| formula | symmetry | case | theory | remark | result | measured |
|---|---|---|---|---|---|---|
| Hf6Y5La2N15(1 1 0) slab | C2/m | - | r2SCAN meta-GGA | - | surface energy 1.70 J/m² | - |
| TiGeO4 | Cmcm | - | HSE06 hybrid DFT | - | volume 11.6 Å³ per atom | - |
| Sn2Zn2AsP3 | C2 | - | r²SCANh | - | magnetic moment 0.00 μB per atom | - |
| NiCa2Si3(1 1 1) slab | Fmmm | - | r2SCAN meta-GGA | on (111), N next to Ca and Si, H to Ni and Si | energy of NH3's fragments side by side in r2SCAN -1.36 eV | - |
| Na3HI2 | C2/c | - | r2SCAN meta-GGA | - | electronic permittivity by r2SCAN 3.11 | - |
| Al2GeS2 | P-3m1 | - | r²SCAN+D4 | - | shear modulus 22 GPa; Young's modulus 54 GPa | - |
| CsInRuC6N6 | F-43m | - | r2SCAN meta-GGA | - | density 2.71 g/cm³; cohesive energy 5.66 eV/atom | - |
| RhTiSi(1 1 1) slab | Pnma | - | r2SCAN meta-GGA | - | surface energy 2.33 J/m² | - |
| Sc2AsP | Fd-3m | - | r2SCAN meta-GGA | - | magnetic moment 0.00 μB per atom | - |
| GaNb3Si5(2 0 1) slab | C2 | - | r2SCAN meta-GGA | - | work function 4.30 eV | - |
| CrTa2Re2O15 | C2 | (001) surface | band alignment in G0W0 (on r²SCAN's bands) | - | ionisation energy by G0W0 9.94 eV; electron affinity by G0W0 at the most stable face 7.15 eV | - |
| Sr2LaV2O7 | C2/m | - | r2SCAN meta-GGA | - | density 5.79 g/cm³; energy above competing phases -10 meV/atom; cohesive energy 6.23 eV/atom | - |
| NiBeO3 | C2/m | - | r²SCAN+rVV10 | - | volume 8.0 Å³ per atom | - |
| BaLiP(0 0 1) slab | P4/nmm | - | r2SCAN meta-GGA | - | surface energy 0.34 J/m² | - |
| ScRuSi | P-62m | (11-21) surface | RPBE | - | adsorption energy of whole N2 in RPBE -0.37 eV | - |
| Al28SiC20 | R-3 | - | r2SCAN meta-GGA | - | magnetic moment 0.00 μB per atom | - |
| Nb5SbSe3 | P21/c | nonmagnetic calculation | r²SCAN+rVV10 | - | density 7.84 g/cm³; cohesive energy 5.68 eV/atom; states at Fermi level 0.413 per eV per atom | - |
| CaCu2B2O6 | I-42m | - | r2SCAN meta-GGA | - | magnetic moment 0.00 μB per atom | - |
| Bi8Rh7Zr8 | F-43m | - | r2SCAN meta-GGA | - | volume 22.5 Å³ per atom | - |
| phenacite-type germanium nitride(11-20) slab | - | - | DD-RSH-CAM, as a correction to r²SCAN | - | ionisation energy by DD-RSH-CAM at the most stable face 7.51 eV; electron affinity by DD-RSH-CAM 3.05 eV | - |
| orthorhombic zinc tin nitride | Pna21 | - | r2SCAN meta-GGA | - | formation energy -0.08 eV per atom | - |
| manganese(II,III) oxide | I41/amd | ion: H, by: interstitial, directions: 3 | a learned potential (on structures that it relaxed and DFT didn't) | - | migration barrier for interstitial H in all three directions, by a learned potential 0.59 eV | - |
| calcium dialuminate | C2/c | - | r2SCAN meta-GGA | - | volume 12.4 Å³ per atom | volume 12.40 Å³/atom (diffraction) |
| Al2GaCoO6(01-12) slab | R3 | nonmagnetic calculation | r2SCAN meta-GGA | - | surface energy 1.78 J/m² | - |